crystal, symmetry, system, functional, remark, result, experiment
AgCd2AlS4, Pmn21, temperature: 300, Boltzmann equation in r²SCAN, -, "mean lattice thermal conductivity at 300 K by the Boltzmann equation in r2SCAN 1.87 W/(m K); lattice thermal conductivity in its worst direction at 300 K by the Boltzmann equation in r2SCAN 1.72 W/(m K); ratio of the best direction's lattice thermal conductivity to the worst's at 300 K by the Boltzmann equation in r2SCAN 1.20; mean width of the phonons, as a share of their frequency, at 300 K by the Boltzmann equation in r2SCAN 2.80 %; share of the lattice thermal conductivity that is tunnelling between modes at 300 K by the Boltzmann equation in r2SCAN 5.81 %", -
SnTbO3Cl, C2/m, (001) surface, DFT (r2SCAN), 4f levels left out, ionization energy 7.78 eV, -
ordered FeGa0.2Al0.8, P4/mmm, -, DFT (r2SCAN), -, largest atomic moment 2.53 μB; magnetisation 0.00 T; size of the spin polarisation at Fermi level 0.00 %; lead of parallel spins over the best other order -119 meV per magnetic atom, -
W7Zr, P4/mmm, (201) surface, r²SCAN+rVV10, -, surface energy 3.83 J/m2, -
Ca2PCl, R-3m, -, r²SCAN+rVV10, -, lattice thermal conductivity in its best direction at 300 K by the Boltzmann equation in r2SCAN 3.22 W/(m K), -
gallium(II) sulfide, R3m, (0001) surface, DFT (r2SCAN), -, surface energy 0.03 J/m2, -
pyrochlore Lu2Ti2O7, Fd-3m, -, an optimally tuned hybrid (PBE-based), -, tuned share of exact exchange at short range 23.6 %; spread of the Wannier function that it's tuned on 1.15 Å², -
NbLaSi3, P6_3/mmc, -, DFT (r2SCAN), -, spread of the superconducting gap over the Fermi surface in r2SCAN 33 %; coherence length without defects in r2SCAN 47 nm; London penetration depth without defects in r2SCAN 84 nm; product of λ and the phonons' mean square energy in r2SCAN 591 meV²; logarithmic mean energy of the phonons that couple 23.7 meV, -
GeSbTe3, R3m, -, r²SCAN+rVV10, -, energy of formation -0.06 eV/atom, -
Zn2Ge3O8, P4_332, -, r²SCANh, -, volume 10.6 Å³/atom, volume 10.65 Å³/atom (diffraction)
CaRh2Si, Pnma, (010) surface, DFT (r2SCAN), -, surface energy 1.30 J/m2, -
CuHf2Ge4, Cmcm, (010) surface, r²SCAN+rVV10, -, surface energy 1.56 J/m2, -